At the LDA level, $\mathrm{S_{P}}$ (site 3 of 4) in ordered In$_{0.75}$Ga$_{0.25}$P in Pm, #6 (1 out of 16) shows a calculated largest E$_g$ near the Fermi energy of 0.463 eV and a calculated energy of the lowest unoccupied state relative to the highest occupied state of 0.000 eV. Experiment gives In0.75Ga0.25P (P63mc) a band gap of 1.6 eV (nanostructure, 10 K, photoluminescence assigned to band-to-band emission).

According to OFR2, the (110) surface of Li8Pb3 in C2/m (8.1 Å film) has a density of states within about 0.2 eV of the Fermi energy of 0.447 states/eV per atom.

According to PBEsol, Cu substituting for Ni (3-fold site) in Ti4NbNi3Ge4 in Pm (1 in 6) has a substitution energy E$_{sub}$ of 0.58 eV.

At the HSE06 level, a Hf$_2$VC$_3$(110) slab in I4/mmm, #139 (thickness t = 4.5 Å) shows a calculated band gap E$_g$ of 0.00 eV.

According to HSE12s, a Ni$_2$AuIn$_4$(10$\bar{1}$1) slab in R$\bar{3}$m, #166 (thickness t = 3.6 Å) (remark: doubtful: it includes the strain energy of another functional's geometry) has a specific surface energy of 0.79 J m-2.

According to rev-vdW-DF2, HgZn$_3$S$_3$Se in R3m, #160 has an electron effective mass m* of 0.09 m_e.

According to mBEEF, a neutral Co vacancy in Co2GaGe2 in P-3m1 (30-atom cell) has a density of states within about 0.4 eV of the Fermi energy of 0.368 states/eV per atom.

According to LDA, an Ag$_8$Ge(100) slab in I4/mmm, #139 (thickness t = 4.3 Å) has an electron work function of 4.64 eV.

At the MACE-MPA-0 (machine-learned potential) level, CaMg$_5$Sn$_6$ in C2/m, #12 (remark: doubtful) shows a lowest zone-center optical phonon frequency (negative if imaginary) of 31.95 cm-1.

At the LDA level, $\mathrm{H_{i}}^{×}$ in CdS in R3m, #160 (supercell size: 24 atoms, chemical potential limit: S-rich) (remark: doubtful: it includes the strain energy of another functional's geometry) shows an E$_f$ of 1.54 eV.

According to r2SCAN+D3(BJ), the (100) surface of Mg5Se4Te in I-4m2 (8.6 Å film) has a VBM depth below vacuum of 5.80 eV.

At the SevenNet-l3i5 (machine-learned potential) level, Ca2MgNi2O6 in Amm2 shows a max. Γ phonon freq. (computed cell) of 598.0 cm-1.

At the PBEsol level, Hf$_4$Zr$_2$CN$_5$ in C2/m, #12 shows a lowest zone-center optical phonon frequency (negative if imaginary) of 110.6 cm-1.

According to PBEsol+DMFT, CoIn6Bi2 in P-62m has a maximum long-time d-shell magnetic moment in the paramagnetic phase of 0.299 μB, a max. instantaneous d moment of 1.440 μB and a quasiparticle mass enhancement of 1.200.

At the r2SCAN level, AgC2O2 in P21/c (remark: doubtful: it includes the strain energy of another functional's geometry) shows an E$_{form}$ of -0.41 eV per atom.

At the PET-OMat-S (machine-learned potential) level, a Cs$_2$NaCrF$_6$(110) slab in Fm$\bar{3}$m, #225 (thickness t = 9.2 Å) shows a specific surface energy of 0.33 J m-2.